At the r²SCAN level, C3Hf2Nb2 in R-3m, #166 shows a mass density of 10.41 g/cm³, a signed distance to the hull of all other phases (positive above) of 9 meV/atom, a cohesive energy of 7.78 eV per atom and an electronic density of states at the Fermi level N(EF) of 0.24 per eV per atom.
At the r²SCAN level, the (20-21) surface of DyAuIn in P-62m shows a surface formation energy of 1.2 J m-2.
According to the Boltzmann equation for a metal (on r2SCAN's electron-phonon coupling, with PBEsol's spin-orbit correction), Sc4GeTe3 in Cmmm has an electron MFP at 300 K (r²SCAN, incl. SOC correction if any) of 6.4 nm, an intrinsic (phonon-limited) resistivity ρe-ph at T = 300 K (r²SCAN plus SOC correction, if any) of 35.12 uOhm cm, an electrical resistivity of a square nanowire 8 nm wide at 300 K (r2SCAN, with any SOC correction) of 52.7 uOhm cm, a r2SCAN Drude scattering time τ of electrons at 300 K, including any SOC correction of 13.6 fs, a resistivity along the most resistive direction divided by that along the least resistive (r²SCAN, any spin-orbit correction included) of 1.24 and a ρph(300 K) along the best-conducting direction (r2SCAN, SOC-corrected where applicable) of 31.09 uOhm cm.
At the r²SCAN level, CuF4Pd in C2/m, #12 shows a magnetic moment of 0.2 μ_B/atom.
At the r2SCAN+rVV10 level, Al3Mn in I4/mmm, #139 shows a modulus of elasticity in shear of 75 GPa and an E-modulus of 174 GPa.
At the r²SCAN level, MnFeB3 in Cmcm shows a largest site-resolved magnetic moment of 2.59 μB, a saturation magnetization of 0.00 T, a magnitude of the spin polarization at the Fermi level of 0.00 % and an energy of the lowest non-ferromagnetic order relative to the ferromagnetic state of -77 meV per magnetic atom.
At the Boltzmann equation in r2SCAN, with S's mass set to 127.6 level, Cu3NbSTe3 in R3m, #160 (temperature: 300, mass of: S, mass: 127.6) shows an orientation-averaged phonon thermal conductivity at 300 K from the Boltzmann transport equation using r²SCAN and a modified mass for one element of 4.42 W/m·K, a largest principal value of the r2SCAN BTE lattice thermal conductivity tensor at 300 K with the mass of one element artificially altered of 4.51 W/m·K, a κ_lat along the lowest-conductivity axis (T = 300 K, BTE, r²SCAN, mass of one atomic species changed) of 4.24 W/m·K, a lattice thermal conductivity anisotropy κ_max/κ_min at 300 K with one element's mass changed (BTE, r2SCAN) of 1.06, a mean phonon thermal conductivity of the isotopically pure crystal at 300 K from the Boltzmann transport equation in r2SCAN, with the mass of one element altered of 4.50 W/m·K and an average phonon linewidth-to-frequency ratio at 300 K from the r2SCAN Boltzmann transport equation with the mass of one element modified of 1.16 %.
At the r²SCAN level, Ga2GeO7Sr2 in P2_1, #4 shows a ΔHf of -2.5 eV per atom.
At the r²SCAN level, GeIn2Te in I-42d, #122 shows a cell volume per atom of 33 A^3/atom.
According to r²SCAN, CrNiO4 in Cmcm, #63 has a largest site-resolved magnetic moment of 1.58 μB, a saturation magnetization of 0.00 T and an energy of the lowest non-ferromagnetic order relative to the ferromagnetic state of -15 meV per magnetic atom.
According to HSE06, ZnAs in Pbca has a lattice thermal conductivity along the a axis at 300 K from the Boltzmann transport equation with HSE06 of 2.86 W/m·K, a lattice thermal conductivity κb at 300 K from HSE06 BTE calculations of 3.28 W/m·K, a HSE06 lattice thermal conductivity κ_lat in the c direction at 300 K from the phonon Boltzmann equation of 3.45 W/m·K, a κ-weighted median phonon MFP (HSE06, BTE, 300 K) of 82.4 nm, a Tr(κL)/3 of the isotope-pure crystal at 300 K from the phonon Boltzmann equation with HSE06 of 3.21 W/m·K and a Γ_4ph/Γ_total of heat-carrying modes (300 K, BTE, HSE06) of 9.0 %. Experiment gives ZnAs (Pbca) a thermal conductivity of 2 W/(m K) (295 K, total conductivity measured at 2-400 K).
According to r2SCAN with the coupling to phonons, GaRh3Zr3 in Cmcm, #63 has an electronic heat capacity coefficient γel (r2SCAN functional) of 15.71 mJ/(mol K²).
According to r²SCAN, CdO4Sc2 in Fd-3m, #227 has a calculated smallest direct band-gap energy Eg,dir of 3.44 eV.
At the r2SCAN+rVV10 level, CuGa2LiTe4 in I-4, #82 shows a modulus of elasticity in shear of 20 GPa and an E-modulus of 53 GPa.
According to r2SCAN+U, Cu3MgV4O14 in P1 has a mass density of 3.64 g/cm³ and a signed distance to the hull of all other phases (positive above) of 4 meV/atom.
According to r²SCAN, BaO8P2Ti in C2/c, #15 has a modulus of elasticity in shear of 43 GPa and an E-modulus of 106 GPa.
According to phonons at Γ and the response to a field (r2SCAN+rVV10), CaB2C6 in Fmm2 has a zero-frequency dielectric constant ε(0) given to AMSET of 14.1 and an effective polar-optical-phonon (POP) energy of 40 meV.
According to r²SCAN, the (112) CN2Zn surface in P4_2/mmc, #131 has a surface formation energy of 0.4 J m-2.
According to r²SCAN, the (061) PrSn2 surface in Cmmm, #65 has an E_vac − EF of 4.1 eV.
At the r²SCAN level, the (11-3) surface of Sr2EuSbO6 in P21/c shows a surface formation energy of 1.2 J m-2.
At the r²SCAN level, Ag2AsCuSe4 in I-4, #82 shows a daylight transmittance at a film thickness of 10 nm of 56 %, a negative of the ratio of the real to the imaginary part of the permittivity at 633 nm of 0.00, a reflectivity R(λ = 633 nm) of 24 %, a 633 nm reflectivity contrast between light polarizations of 5 points and a CIELAB a* − b* of 7.9.
At the r²SCAN level, Hf4GeSi3 in P21/m shows a ΔHf of -0.8 eV per atom.
According to AMSET without the carriers' screening of phonons (r2SCAN's bands fitted to HSE06's, with spin-orbit coupling), chalcopyrite GaLiTe2 has an AMSET electron drift mobility at T = 900 K of 7 cm² V⁻¹ s⁻¹, a maximum n-type power factor at 900 K (AMSET) of 14.6 μW/(cm K²), a thermoelectric power from AMSET for 10¹⁹ electrons/cm³ at 900 K of -525 uV/K, a peak n-type ZT at 900 K with an assumed lattice thermal conductivity of 0.91, an AMSET electron mobility along the second-best axis at 900 K of 8 cm² V⁻¹ s⁻¹ and an inverse electron lifetime due to polar phonons in the impurity-free crystal at 900 K of 221.1 per ps.
At the r²SCAN level, CeNiAl in P-62m shows a ΔHf of -0.5 eV per atom.